DFT results

| formula | symmetry | experimental value | theory | volume per atom [Å^3/atom] |
|---|---|---|---|---|
| Li3H(NH2)2 | C2 | - | hybrid DFT (HSE06) | 8 |
| B1 Mg1 Rh6 Ti1 | F$\bar{4}$3m | - | DFT (PBEsol) | 13 |
| Al1 H5 K2 Na1 | Pmm2 | - | DFT (r2SCAN) | 15 |
| N3 Ta1 Ti1 | Cmcm | - | DFT (r2SCAN) | 10 |
| Bi1 Ni3 Rb1 S2 | R$\bar{3}$m | - | r2SCAN+rVV10 | 22 |
| Mg1 S4 Se3 Y4 | Cm | - | DFT (r2SCAN) | 26 |
| potassium thioantimonite (K$_{3}$SbS$_{3}$) | R3c | - | DFT (PBE) | 32 |
| ZrMo2O8 | C2/m | ZrMo2O8 (C2/c): volume = 13.00 Å³/atom (diffraction) | r2SCAN+rVV10 | 14 |
| NbCoGe | Pnma | - | DFT (r2SCAN) | 14 |
| Cl6 Cr1 Rb2 V1 | I4/mmm | - | r2SCAN+rVV10 | 25 |
| As4 Cu4 Ti5 | I4/m | - | DFT (r2SCAN) | 14 |
| Cl4 Mo3 Se4 | P3m1 | - | r2SCAN+rVV10 | 22 |
| Co2 Ni3 Zn5 | P4mm | - | DFT (r2SCAN) | 12 |
| Mo1 O6 Sr2 V1 | I4/m | - | r2SCAN+U | 12 |
| HgSO4 | Pmn21 | volume = 12.59 Å³/atom (diffraction) | DFT (r2SCAN) | 13 |
| Cr1 O2 Rb1 | P6$_{3}$/mmc | - | r2SCAN+rVV10 | 13 |